First-principles data

With revPBE, we obtain for ZrV3Si2Ge2 [Pm] a formation energy per atom of -0.30 eV atom⁻¹.

With DFT-LDA, we obtain for MoW3S8 [Imm2] (-3% biaxial strain in (010), no Poisson relaxation) a hole effective mass (harmonic mean over directions) of 0.716 m_e, a ΔE vs. the undeformed cell of 32.86 meV per atom and an average in-plane stress (tensile positive) of -11.10 GPa.

Calculations on Pd4Ni4Ge3Si5 [Pm] with DFT (PBEsol) yield a crystal density of 7.732 g/cc, an average distance from each atom to its closest neighbor of 2.344 Å, a lattice parameter a of 5.899 Å, a unit-cell edge length b of 3.386 Å, a c lattice constant of 10.96 Å and a conventional-cell β of 90.13 degrees.

Calculations on ZrTa [Cmmm] with PET-OMat-S (machine-learned potential) yield a formation energy per atom of 0.16 eV atom⁻¹.

With HSE06@PBE, we obtain for InGa2P3 [Cmc21] (+1% [100] uniaxial strain) a calculated lowest direct bandgap of 1.798 eV.

With DFT (PBEsol), we obtain for HfWCoSi2 [I-4m2] (+1.5% biaxial strain in the (001) plane) a density of states within about 0.2 eV of the Fermi energy of 0.925 states/eV per atom, a spin polarization near EF of -35.75 %, a highest spin magnetic moment among all atomic sites of 0.591 Bohr magnetons, a ΔE vs. the undeformed cell of 4.344 meV per atom and an average in-plane stress (tensile positive) of 2.893 GPa.

With r²SCAN+D3(BJ), we obtain for NbWMo2S8 [Pmm2] (+3% [100]/[001] shear strain) a density of states within about 0.4 eV of the Fermi energy of 0.270 states/eV per atom, a ΔE vs. the undeformed cell of 4.113 meV per atom and a shear component of the stress tensor of 2.458 GPa.

With HSE06 hybrid DFT, we obtain for a sheet of GeSe (+1.5% uniaxial strain along a shortest lattice vector) a calculated E_gap of 1.27 eV.

Calculations on CoPd2NiGe4 [Pm] ((001) in-plane biaxial strain of +1%) with r²SCAN+rVV10 yield a density of states within about 0.2 eV of the Fermi energy of 0.307 states/eV per atom.

With DFT (PBEsol), we obtain for LiRuSc2 [Fm-3m] (remark: without LO-TO splitting) an ω_max(Γ) of 394 1/cm.

With DFT-LDA, we obtain for yttrium monotelluride [P-6m2] an average volume per atom of 27.7 Å3/atom. In experiments on YTe (Fm-3m), the volume is 28.57 Å³/atom (diffraction).

Calculations on Mg3NiBi [P42/mnm] with DFT (PBE) yield a lattice parameter a of 10.61 Å and a c lattice constant of 3.827 Å.

Calculations on SbCl3 [R-3] (at 1 GPa) with GW (G0W0@PBE) yield a calculated E_gap of 4.98 eV.

Calculations on PtNi5 [Pmmm] (-3% strain along the [001] axis, no transverse cell relaxation) with MEAM (force field) yield a ΔE vs. the undeformed cell of 11.77 meV per atom and an applied uniaxial stress (σ > 0 for tension) of -11.40 GPa.

With DFT (PBE), we obtain for Hf3Nb2 [P3m1] a density of states within about 0.2 eV of the Fermi energy of 1.324 states/eV per atom.

With DFT (PBEsol), we obtain for L12 trititanium aluminide a crystal density of 4.411 g/cc, an average distance from each atom to its closest neighbor of 2.832 Å, a lattice parameter a of 4.004 Å and an average distance from the Ti site to its 12 nearest neighbors of 2.832 Å. In experiments on Ti3Al (α2 (DO19), P63/mmc), the density is 4.15 g/cm³.

With PBE+D3(BJ), we obtain for sulfur [P3221] (under 3 GPa) a volume change of -16.20 %.

Calculations on NbAg [P4/nmm] with DFT (PBEsol) yield a density of states within about 0.2 eV of the Fermi energy of 0.806 states/eV per atom and a mean magnitude of the group velocity on the Fermi surface of 3.932 10⁵ m/s.

Calculations on Mg5ZnO6 [C2/m] ((001) in-plane biaxial strain of +2%) with DFT (PBE) yield an effective mass of electrons of 0.31 m_e.

With PW91, we obtain for HfZrNbN3 [P3m1] a density of states within about 0.2 eV of the Fermi energy of 0.361 states/eV per atom.

With LAK, we obtain for a sheet of WS2 (+2% biaxial strain in its plane) an electron work function of 6.02 eV.

Calculations on PbTaO3 [Pm-3m] with DFT (PBEsol) yield an average volume per atom of 13.2 Å3/atom.

Calculations on chalcopyrite magnesium silicon nitride with HSE06@PBE yield a calculated lowest direct bandgap of 4.996 eV. As measured, MgSiN2 (Pna21) has a smallest direct gap of 6.35 eV (film, optical transmittance).

Calculations on tin [Fm-3m] (+1.2% [111] uniaxial strain) with GFN1-xTB (tight binding) yield a ΔE vs. the undeformed cell of 2.809 meV per atom and an applied uniaxial stress (σ > 0 for tension) of 3.684 GPa.